Compound; Symmetry; Theory; Formation energy [eV atom⁻¹]; expt.
W₂NbTa₈; C2/m; DFT (r2SCAN); 0.0; -
Li3ReO4; P2/c; DFT (r2SCAN); -2.0; -
PbRh; P6/mmm; DFT (r2SCAN); -0.1; formation enthalpy -33 kJ/mol (high-temperature direct synthesis calorimetry)
CoRh8; I4/mmm; DFT (r2SCAN); 0.0; -
Y2Pd2In; C2/c; DFT (r2SCAN); -0.9; -
Pt₅ZrSi; P4/mmm; DFT (r2SCAN); -1.0; -
Al₄Au₈Y; I4/mmm; DFT (r2SCAN); -0.5; -
CaSnAs₂O₈; C2/m; DFT (r2SCAN); -1.9; -